Computed values

ilmenite-type TiSnO3 [R-3, #148] by HISS => theoretical electronic band gap 2.63 eV [lab value: band gap = 1.82 eV (powder, diffuse reflectance)]